First-principles data

At the DFT (r2SCAN) level, ErMgNi (space group Cmcm) (remark: 4f moments left out) shows a total magnetic moment per atom of 0.00 μ_B/atom.
According to DFT (r2SCAN), the Sᵢ defect in yttrium hafnium nitride (Y₂HfN₃) (space group Immm) (remark: with one N atom pushed out of its site) has a volume change on inserting one S atom of 26.6 Å³.
According to DFT (PBEsol), LiBa₃Mg intermetallic (space group Pmc2₁) has a modulus of rigidity of 5 GPa and a Young's modulus of elasticity of 13 GPa.
According to r2SCAN+rVV10, gallium oxide (Ga₂O₃) (space group Cc) has an atomic volume of 13.6 A^3/atom. As measured, Ga2O3 (C2/m) has a volume of 10.44 Å³/atom (273 K, diffraction).
At the DFT (r2SCAN) level, a (301) slab of cobalt antimonide (CoSb₃) (space group Im-3) (spin-unpolarized) (remark: may be polar) shows an E_surf of 1.04 J/m².
At the DFT (r2SCAN) level, VNiAs (space group Pnma) shows an atomic volume of 13.2 A^3/atom.
At the DFT (r2SCAN) level, the (041) surface of Ca2Rh3Sn5 (space group Cmc21) shows an E_surf of 0.90 J/m².
At the DFT (r2SCAN) level, SrTh31 (space group Pm-3m) shows an atomic volume of 32.5 A^3/atom.
At the BEEF-vdW level, Sc3Ni2In4 (space group P-6) shows a total magnetic moment per atom of 0.00 μ_B/atom.
According to a learned potential (on structures that it relaxed and DFT didn't), manganese zirconium oxide (MnZrO₃) (space group R-3) (ion: O, by: vacancy, directions: 3) has an activation energy for oxygen migration in all three dimensions by the vacancy mechanism, from a machine-learned interatomic potential of 0.93 eV.
According to r2SCAN, against HSE06's band edges, the Liᵢ defect in monoclinic BiScO₃ has a donor transition level below the conduction band minimum of 0.42 eV and an ionization energy of the deepest defect level, measured from the nearer band edge of 0.42 eV.
At the DFT (r2SCAN) level, erbium nickel sulfide (Er₅NiS₄) (space group I4/m) (remark: 4f levels left out) shows a calculated band gap of 0.00 eV.